## LaNi2P2 (I4/mmm), biaxial ε∥ = -1%, (001) plane
PET-MAD-S 1.6 (machine-learned potential) results
cell volume per atom: 15.7 Å3/atom
measured: unstrained LaNi2P2 (I4/mmm): volume 15.47 Å³/atom (diffraction)

## V4W (R-3m)
WC results
density of states within about 0.2 eV of the Fermi energy: 1.441 states/eV per atom

## RbYTe2 (R-3m)
PET-OMat-S (machine-learned potential) results
K0: 27 GPa

## MoPt2Co (P4/mmm)
TPSS results
remark: doubtful: it includes the strain energy of another functional's geometry
ΔHf: -0.19 eV atom⁻¹